Simulation summary

[r2SCAN meta-GGA] monoclinic Ag2Na3H5 in C2/m, cell parameters taken from K2Na3H5: lowest optical phonon at the zone centre (negative if imaginary) = -578.8 cm⁻¹, mean electronic relative permittivity = 4.310, long-wavelength refractive index (mean over directions) = 2.076
[rev-vdW-DF2] L12 AuAg3: energy of formation = -0.05 eV/atom
[r2SCAN meta-GGA] cubic HgTe in F-43m, (001) plane strained biaxially by -2.4% (remark: without LO-TO splitting): top optical phonon = 109 cm-1; vs lab value: HgTe (zinc blende, F-43m): highest zone-centre phonon = 116 cm⁻¹ (film, 1.5 K, resonant Raman scattering)
[vdW-DF2] trigonal CaCd7O8 in P3m1 (remark: doubtful: the gap is so narrow that the bands may be inverted): hole mass (harmonic mean over directions) = 0.261 m_e
[r2SCAN meta-GGA] orthorhombic VRu2 in Immm, (100) plane strained biaxially by +1.6%: calculated band gap = 0.00 eV
[r2SCAN meta-GGA] rhombohedral ZnO in R3m: density = 5.685 g/cm³, mean distance to the nearest neighbour = 1.976 Å, lattice constant a = 3.236 Å, lattice constant c = 23.59 Å, mean distance from the Zn site to its 4 nearest neighbours = 1.976 Å; vs lab value: ZnO (zincite, P63mc): density = 5.61 g/cm³
[GGA-PBEsol] Al3AsSb2 in P3m1: lowest optical phonon at the zone centre (negative if imaginary) = 45.30 cm⁻¹
[PET-MAD-S 1.6 (machine-learned potential)] trigonal KLiCdS2 in P3m1: shear modulus (Hill average) = 20.56 GPa, Young's modulus (Hill average) = 52.01 GPa, elastic constant C11 = 65.98 GPa, elastic constant C12 = 25.45 GPa, elastic constant C13 = 22.17 GPa, elastic constant C33 = 60.66 GPa
[GGA-PBEsol] Be4SeTe3 in P-4m2: hole mass (harmonic mean over directions) = 0.297 m_e, shear modulus (Hill average) = 43.00 GPa, Young's modulus (Hill average) = 105.4 GPa, elastic constant C11 = 128.8 GPa, elastic constant C12 = 21.11 GPa
[PET-OMat-S (machine-learned potential)] trigonal CoAu2AgIn in P3m1 (remark: without LO-TO splitting): top optical phonon = 187 cm-1
[DFT-LDA] orthorhombic B3NP2 in Imm2 (remark: doubtful: it includes the strain energy of another functional's geometry): energy of formation = -0.48 eV/atom
[GGA-PBEsol] tetragonal Cs2Na2OAt2 in I4/mmm: lowest optical phonon at the zone centre (negative if imaginary) = -44.81 cm⁻¹
[r2SCAN meta-GGA] monoclinic Mg2Ta2IBr7 in Cm (remark: doubtful: it includes the strain energy of another functional's geometry): energy of formation = -1.09 eV/atom
[optPBE-vdW] rhombohedral PtNiGe2Si2 in R-3m, uniaxial strain ∥ [0001]: +1.2%: density of states within about 0.2 eV of the Fermi level = 0.341 states/eV per atom
[GGA-PBEsol] rhombohedral Ag3AuSe2 in R32: energy of formation = 0.03 eV/atom; vs lab value: Ag3AuSe2 (I4132): formation enthalpy = -77.17 kJ/mol (powder, 298.15 K, EMF of solid-state galvanic cells)
[optB86b-vdW] triclinic ZnGe in P-1, cell parameters taken from AlGe: density of states within about 0.2 eV of the Fermi level = 0.503 states/eV per atom, mean Fermi velocity = 6.847 10⁵ m/s